{"formula": "FeNi", "case": "(101) slab, ~10 Å thick ({111} of the parent cubic lattice), outermost Fe replaced by Al", "xc": "DFT (PBEsol)", "magnetic moment [μB per atom]": 0.94}
{"formula": "ThCr2Si2-type Ir2Si2Y", "case": "Sn dopant on a Si site, 1 out of 10", "xc": "PET-OMat-S (machine-learned potential)", "substitution energy [eV]": 1.99}
{"formula": "HfZrSe4", "case": "neutral Hf vacancy in a sheet, 24-atom cell, from the pure elements", "xc": "DFT (PBEsol)", "formation energy [eV]": 6.66}
{"formula": "CSi3", "sg": "P3m1", "case": "(11-20) surface, 6.7 Å film", "xc": "DFT (PBEsol)", "surface energy [J/m²]": 0.80}
{"formula": "CdGe2PbRh2", "sg": "Cm", "xc": "DFT-LDA", "volume [Å³ per atom]": 17.5}
{"formula": "MoN2V", "sg": "P3m1", "xc": "PET-OMat-S (machine-learned potential)", "formation energy [eV per atom]": -0.83}
{"formula": "InSbSe3", "case": "neutral antisite Sb on the In sublattice in a sheet, supercell size: 20 atoms, reference: pure elements", "xc": "DFT (PBEsol)", "formation energy [eV]": 0.41}
{"formula": "HgNa2O2", "sg": "I4/mmm", "xc": "MACE-MPA-0 (machine-learned potential)", "volume [Å³ per atom]": 16.4, "experiment": "volume = 15.49 Å³/atom (diffraction)"}
{"formula": "In5P4As", "sg": "Cm", "case": "neutral In vacancy (site 5 of 5), 30-atom cell", "xc": "DFT (PBEsol)", "remark": "doubtful: the moment doesn't fit the electron count, so bands are partly filled on this k-mesh", "net spin moment of the cell [μB]": 0.556, "largest spin moment on one atom [μB]": 0.080}
{"formula": "WMo", "sg": "C2/m", "xc": "DFT (PBEsol)", "density of states within about 0.2 eV of the Fermi level [states/eV per atom]": 0.526}
{"formula": "GaIn5Se3Te3", "sg": "Cm", "case": "isolated sheet, 2L", "xc": "r2SCAN+D3(BJ)", "remark": "doubtful", "electron affinity [eV]": 4.10}
{"formula": "CaPd2Si2 (1 0 0) surface", "sg": "I4/mmm", "case": "8.3 Å thick layer", "xc": "r2SCAN meta-GGA", "remark": "doubtful: it includes the strain energy of another functional's geometry", "surface energy [J/m²]": 1.27}
{"formula": "LiSbSe2", "sg": "P21/m", "case": "Ge dopant on a Sb site, dopant: Ge, 25%", "xc": "r2SCAN meta-GGA", "remark": "doubtful: the moment doesn't fit the electron count, so bands are partly filled on this k-mesh", "net spin moment of the cell [μB]": 0.531, "largest spin moment on one atom [μB]": 0.064}
{"formula": "As3Co2Ni2P", "sg": "Pmm2", "xc": "DFT-LDA", "remark": "doubtful: the cell and its end members may not have kept one structure", "energy of mixing from CoNiAs2 and CoNiP2 in the Pmma structure [meV/atom]": 10.94}
{"formula": "2H beta-gallium selenide", "case": "isolated sheet, 1 layer thick", "xc": "MS2", "ionization energy [eV]": 6.09, "experiment": "GaSe (phase not stated): ionisation energy = 5.4 eV"}
{"formula": "GaRhTh (10-10) surface", "sg": "P-62m", "case": "12.3 Å thick layer", "xc": "r2SCAN meta-GGA", "density of states within about 0.2 eV of the Fermi level [states/eV per atom]": 0.648}